First-principles data

crystal	space group	case	method	remark	highest optical phonon frequency at Γ [1/cm]	lab value
hexagonal yttrium oxide (Y2O)	P63mc	-	MACE-MPA-0 (machine-learned potential)	without LO-TO splitting	243	-
cubic Al3BN4	P-43m	3 GPa	r²SCAN	without LO-TO splitting	796	-
BaS3	Aea2	-	HSE	without LO-TO splitting	506	-
triclinic InSr2NaI2Br4	P1	-	r²SCAN	without LO-TO splitting	144	-
Be2CdHgSe4	I-4	-	MACE-MPA-0+D3(BJ) (machine-learned potential)	without LO-TO splitting	476	-
trigonal cesium scandium lutetium sulfide (Cs2ScLuS4)	P-3m1	-	PET-MAD-S 1.6+D3(BJ) (machine-learned potential)	without LO-TO splitting	344	-
cubic intermetallic Rh2ZnAl	Fm-3m	uniaxial strain ∥ [001]: +1%	SOGGA11	without LO-TO splitting	271	-
tetragonal sodium aluminum oxide (NaAlO2)	I-42d	-	HISS	without LO-TO splitting	831	-
orthorhombic PdCs2F3Cl	Amm2	-	r2SCAN+D3(BJ)-ATM	without LO-TO splitting	503	-
tetragonal ordered TaVW0.5Mo0.5	P4mm	-	HSE	without LO-TO splitting	295	-
B20 RuSi	-	-	PET-MAD-S 1.6 (machine-learned potential)	without LO-TO splitting	404	-
hexagonal intermetallic VIrPd	P63/mmc	in the VIrCo lattice	GGA-PBEsol	without LO-TO splitting	369	-
orthorhombic ordered Hf0.2Zr0.8	Immm	-	PET-MAD-S 1.6 (machine-learned potential)	without LO-TO splitting	177	-
Ti3CoRh2	P4/mmm	-	GGA-PBEsol	without LO-TO splitting	274	-
B2 AlCo	-	+4.5% shear, axes [001] and [110]	HSEsol	without LO-TO splitting	386	-
trigonal chromium gallium sulfide (CrGa2S4)	P-3m1	(0001)-plane biaxial strain: +0.75%	rVV10	without LO-TO splitting	337	-
rhombohedral ordered Sn0.6Ge0.2Si0.2	R3m	-	GGA-PBEsol	without LO-TO splitting	355	-
triclinic H2AlBr5	P1	-	PET-OMat-S+D3(BJ) (machine-learned potential)	without LO-TO splitting	2274	-
tetragonal ordered Mg0.25Hg0.25Zn0.5Te	I-4	-	r²SCAN	without LO-TO splitting	249	-
hexagonal rubidium gold iodide (RbAuI2)	P63/mmc	-	GGA-PBEsol	without LO-TO splitting	212	-
rocksalt CaO	-	uniaxial strain ∥ [110]: +1.5%	GGA-PBEsol	without LO-TO splitting	283	unstrained CaO (Fm-3m): highest zone-centre phonon = 295 cm⁻¹ (infrared dielectric response)
tetragonal lead oxide (PbO2)	I41/amd	-	GGA-PBEsol	without LO-TO splitting	603	PbO2 (P42/mnm): highest zone-centre phonon = 653 cm⁻¹ (Raman)
anti-CdI2-type Ti2O	P-3m1	+1.5% shear, axes [11-20] and [1-100]	HSE12s	without LO-TO splitting	512	-
orthorhombic ordered Mg0.8Zn0.2O	Immm	-	PET-OMAD-S (machine-learned potential)	without LO-TO splitting	597	-
A15 Fe	-	-	EAM (force field)	without LO-TO splitting	401	-
Heusler MnCo2Sb	Fm-3m	-	r²SCAN	without LO-TO splitting	240	-
monoclinic niobium tungsten oxide (NbWO4)	P2/m	-	r2SCAN+rVV10	without LO-TO splitting	622	-
tetragonal strontium magnesium antimonide (SrMgSb)	I4/mmm	-	SOGGA	without LO-TO splitting	230	-
tetragonal strontium zinc silicide (SrZn4Si3)	P4/mmm	-	PET-OMat-S (machine-learned potential)	without LO-TO splitting	390	-
tetragonal ordered Sc2Hf0.5Zr0.5Co3	I4/mmm	-	SevenNet-0 (machine-learned potential)	without LO-TO splitting	225	-
cubic intermetallic MgZrIrAl	F-43m	-	LDA	without LO-TO splitting	339	-
CaS3	Aea2	-1.5% biaxial strain in the (001) plane	r2SCAN+D3(BJ)-ATM	without LO-TO splitting	497	-